Simulation summary

Compound  Symmetry  System  Functional  Result  observed
(021)-oriented orthorhombic La2 Pb3 Rh4 surface  #64  -  r2SCAN+rVV10  surface energy γ 1.23 J m⁻²  -
tetragonal Ba1 La2 Te5 Zn1  #140  -  r2SCAN+rVV10  magnetic moment 0.00 μB per atom  -
orthorhombic Ca1 O7 Sn2 Sr2  #36  -  HSE06 hybrid DFT  calculated bandgap energy 4.43 eV  -
orthorhombic Ge1 Ni4 Sc1  #66  -  r2SCAN meta-GGA  bulk modulus B0 174 GPa  -
orthorhombic Hg2 Pb1 Pd2 Te1  #63  -  r2SCAN meta-GGA  magnetic moment 0.00 μB per atom  -
monoclinic Cu1 Se2 Ti1  #11  -  r2SCAN meta-GGA  shear modulus 33 GPa; Young's modulus E 83 GPa  -
(10-17)-oriented rhombohedral Fe3 Pd1 Zr2 surface  #166  -  r2SCAN meta-GGA  surface energy γ 2.20 J m⁻²  -
rhombohedral Bi2 Hg1 Ir7 Rh2 Sn8  #166  -  r2SCAN meta-GGA  volume per atom 20.9 Å^3/atom  -
monoclinic Ge2 S1 Se3  #5  -  r2SCAN+rVV10  E_form -0.32 eV/atom  -
tetragonal Al32 Ge4 Na5  #115  -  r2SCAN+rVV10  magnetic moment 0.00 μB per atom  -
orthorhombic As2 Mn1  #58  -  r2SCAN meta-GGA  volume per atom 18.5 Å^3/atom  -
Ca2YAgAsBr5  R-3m  -  r2SCAN+rVV10  shear modulus 12 GPa; Young's modulus E 31 GPa  -
trigonal Hg4 N10 Zr11  #164  -  r2SCAN meta-GGA  crystal density 9.17 g cm⁻³; decomposition energy (negative if stable) 24 meV atom⁻¹; cohesive energy Ec 6.06 eV/atom; total density of states (TDOS) at EF 0.33 per eV per atom  -
(010)-oriented orthorhombic Al1 Be1 O5 Sc1 Zn1 surface  #55  -  r2SCAN meta-GGA  surface energy γ 1.72 J m⁻²  -
Y3IrTe2  C2/m  -  RPBE  DFT-RPBE adsorption energy E_ads of N -1.02 eV  -
rhombohedral B3 Hf6 Pb4  #166  -  r2SCAN meta-GGA  magnetic moment 0.00 μB per atom  -
PbSb2O6-type CaSb2O6  P-31m  (2-1-12) surface  r2SCAN meta-GGA  surface energy γ 1.16 J m⁻²  -
(0001)-oriented trigonal Au2 F18 Hg2 Pd1 surface  #147  -  r2SCAN+rVV10  semi-local DFT ionization potential (IP) 10.43 eV; depth of the conduction band minimum below the vacuum level in semilocal DFT 8.37 eV  -
hexagonal S3 Se1 W2  #187  -  HSE06 hybrid DFT  calculated minimum direct band gap 1.43 eV; calculated energy gap including spin-orbit interaction 1.14 eV  -
tetragonal Cu2 Pt7 Zn11  #123  -  r2SCAN meta-GGA  E_form -0.48 eV/atom  -
monoclinic Al2 Ca1 Li2 Mg1 N4  #7  -  an estimate of Ce³⁺'s light (PBEsol ΔSCF and a learned potential's force constants, scaled to measurement)  estimated Ce³⁺ 5d→4f emission energy 1.98 eV  -
rock-salt strontium monoxide  -  -  HSEsol  E_form -2.86 eV/atom  formation enthalpy = -592 kJ/mol (298 K)
tetragonal Al2 Mg1 Sb4 Sn1  #82  -  r2SCAN meta-GGA  magnetic moment 0.00 μB per atom  -
MnScHf3N5  P3m1  -  r2SCAN meta-GGA  volume per atom 11.8 Å^3/atom  -